DFT results

r2SCAN+rVV10 predicts that a monoclinic Bi₃Se₂S₂(110) slab (C2/m) has a surface energy γ of 0.1 J/m2.

the RPA on formation and cohesion (on r2SCAN's orbitals) gives MoSi2-type Ti₂Zn (I4/mmm) (remark: from hcp Ti) a ΔE_f^RPA of -0.17 eV/atom.

DFT (r2SCAN) predicts that a cubic Mg₃ZnO₄(210) slab (Pm3̄m) has a surface energy γ of 1.7 J/m2.

DFT (r2SCAN) predicts that a tetragonal Li₅PS(201) slab (P4/mmm) has a surface energy γ of 0.6 J/m2.

DFT (r2SCAN) predicts that Heusler Co₂NbGa has a largest atomic magnetic moment of 1.18 μ_B, a μ_0M of 0.45 T, an abs((N_↑ − N_↓)/(N_↑ + N_↓)) at E_F of 100 % and an energy gain of the FM state over the most stable alternative spin configuration of 121 meV per magnetic atom. Experimentally, Co2NbGa (Fm-3m) has a saturation moment per atom of 0.347 μB (L2_1).

derived from DFT (r2SCAN) gives monoclinic CuZn₂InSe₄ (Cm) a r²SCAN bandgap before the G₀W₀ correction of 0.26 eV.

DFT (r2SCAN) predicts that an orthorhombic KCuHfS₃(001) slab (Cmcm) has a surface energy γ of 0.5 J/m2.

DFT (r2SCAN) predicts that L21 Ni₂MnGe has a V/N of 12 Å3/atom.

DFT (r2SCAN) predicts that orthorhombic CuGaSeS (I2₁2₁2₁) has a bulk modulus of 77 GPa.

r2SCAN+DMFT at 600 K, paramagnetic gives layered perovskite SRO214 a largest single-axis instantaneous local moment from dynamical mean-field theory of 1.74 μ_B, a largest long-lived local moment along one axis in paramagnetic DMFT of 0.89 μ_B and an energy gap from paramagnetic DMFT of 0.0 eV.

the RPA on formation and cohesion (on r2SCAN's orbitals) predicts that cubic perovskite thallium magnesium trifluoride has a ΔE_f^RPA of -3.03 eV/atom and a cohesive energy E_coh from ACFDT-RPA of 4.18 eV/atom.

DFT (r2SCAN) gives the (01-12) surface of Fe3Co4Ge2 (P-3m1) a surface energy γ of 2.1 J/m2.

DFT (r2SCAN) predicts that TiW3 (Fm-3m) has a ΔE_f of 0.0 eV/atom.

DFT (r2SCAN) gives Ti4Tc3Pt (Pmmm) an elastic shear modulus of 97 GPa and a tensile modulus of 252 GPa.

r2SCAN+rVV10 gives a tetragonal AgIn₃P₂Te₂(001) slab (P4̄m2) (remark: may be polar) a surface energy γ of 0.9 J/m2.

DFT (r2SCAN) gives tetragonal BaMgPF (P4/nmm) a density of 3.96 g cm⁻³, an energy above the convex hull of competing phases of -30 meV per atom and an E_coh of 4.31 eV/atom.

PBEsol+DMFT at 600 K predicts that cubic Cu₆FeO₈ (Fm3̄m) (double counting: following, kelvin: 600) has a minimum of the magnetic-ion character at the VBM and at the CBM (DMFT, 0 if gapless or if the gap is set by a wide band) of 0.00 %.

DFT (r2SCAN) gives an orthorhombic Hf₆TcFe₅(011) slab (Immm) (no spin) a surface energy γ of 2.9 J/m2.

DFT (r2SCAN) predicts that Mg2Ni7 (C2/m) has an elastic shear modulus of 71 GPa and a tensile modulus of 183 GPa.

DFT (r2SCAN) gives MnGa2 (P4/mmm) a ΔE_f of -0.2 eV/atom.

DFT (r2SCAN) predicts that tetragonal La₂Co₂Ag (P4/mbm) has a ΔE_f of 0.0 eV/atom.

DFT (r2SCAN) gives tetragonal MnFe₃Si₈ (P4/mmm) (remark: the magnetic order is undecided) a largest atomic magnetic moment of 0.72 μ_B, a μ_0M of 0.09 T, an abs((N_↑ − N_↓)/(N_↑ + N_↓)) at E_F of 8 % and an energy gain of the FM state over the most stable alternative spin configuration of 7 meV per magnetic atom.

rev-vdW-DF2 gives triclinic Ag₂I₃Br (P1̄) a V/N of 31 Å3/atom.

DFT (r2SCAN) gives cubic TaTc (Pm3̄m) a bulk modulus of 274 GPa.

DFT (r2SCAN) predicts that a hexagonal Co₃Ni(101̄0) slab (P6₃/mmc) has a work function of 4.8 eV.

the RPA on formation and cohesion (on r2SCAN's orbitals) predicts that Al4CO4 (Cmc21) has a ΔE_f^RPA of -2.59 eV/atom and a cohesive energy E_coh from ACFDT-RPA of 5.91 eV/atom. As measured, Al4CO4 (Cmc21) has a formation enthalpy of -2303 kJ/mol, or -2.652 eV/atom (powder, 298.15 K, vapour pressure measurements).

DFT (r2SCAN) predicts that a rhombohedral gallium sesquisulfide(213̄1) slab (R3̄c) (remark: perhaps lowered by a distortion) has a surface energy γ of 0.2 J/m2.

DFT (r2SCAN) gives double perovskite NaLa₂OsO₆ a largest atomic magnetic moment of 1.37 μ_B, a μ_0M of 0.00 T and an energy gain of the FM state over the most stable alternative spin configuration of -11 meV per magnetic atom.

DFT (r2SCAN) gives alpha-AgGaO2 (R-3m) a relative energy of the chalcopyrite phase of 88 meV per atom.

a test of r2SCAN+rVV10's magnetic order (no splitting calculated) predicts that monoclinic CuC₃N₄H₅S (P2₁/c) (remark: not an altermagnet) has a HSE06-calculated average altermagnetic (AM) splitting of opposite-spin bands of 0.000 eV.

hybrid DFT (HSE06) gives orthorhombic Ag₂S₃ (Fdd2) a net magnetization of 0.0 μB per atom.

r2SCAN+rVV10 predicts that orthorhombic AgCd₂GaS₄ (Pmn2₁) has a density of 4.76 g cm⁻³, an energy above the convex hull of competing phases of 0 meV per atom and an E_coh of 3.35 eV/atom. Measurements on it find a density of 4.7557 g/cm³ (orthorhombic, X-ray density).